First-principles data

MS-B86bl gives spinel MgV2O4 (uniaxial strain ε = -1.6% along [001]) (remark: not the ground state) a magnetic moment of 0.57 μ_B/atom.

DFT (PBEsol) gives Co4AlIn2Ge (Pmmm, no. 47) ((001) biaxial strain, ε = +4.5%) a magnetic moment of 0.24 μ_B/atom.

HLE17 gives Cs2MoF5 (P4/mmm) (-1.5% biaxial strain in the (001) plane) (remark: not the ground state) a magnetic moment of 0.38 μ_B/atom.

HLE17 predicts that MoNiCuAl (F-43m, no. 216) (keeping the TiNiCuAl lattice) has a magnetic moment of 0.46 μ_B/atom.

PBEsol+U predicts that GdIr2Ga2 (I4/mmm, no. 139) (uniaxial strain ε = +1% along [001]) has a magnetic moment of 1.45 μ_B/atom.

hybrid DFT (HSE06) gives Fe2P (diiron phosphide) (I4/mcm, no. 140) a magnetic moment of 1.93 μ_B/atom. Experimentally, Fe2P (P-62m) has a saturation moment per atom of 0.98 μB (single crystal, 4.2 K, magnetization along the principal axes).

optB86b-vdW gives Fe2CoIr6 (P-31m, no. 162) a magnetic moment of 0.72 μ_B/atom.

DFT (LDA) predicts that VZnSe2 (P-4m2, no. 115) has a magnetic moment of 0.00 μ_B/atom.

DFT (PBEsol) predicts that Fr2RhF5 (P4/mmm) (-3% biaxial strain in the (001) plane, other dimensions held) has a magnetic moment of 0.02 μ_B/atom.

MS1 predicts that MnFe2Si3 (Cmmm, no. 65) (keeping the MnFe2Ge3 lattice) has a magnetic moment of 0.86 μ_B/atom.

PBEsol+SOC gives La3FeO (Pm-3m) a magnetic moment of 0.54 μ_B/atom.

SOGGA gives EuAgSeF (P4/nmm, no. 129) (uniaxial strain ε = +3% along [110]) a magnetic moment of 1.74 μ_B/atom.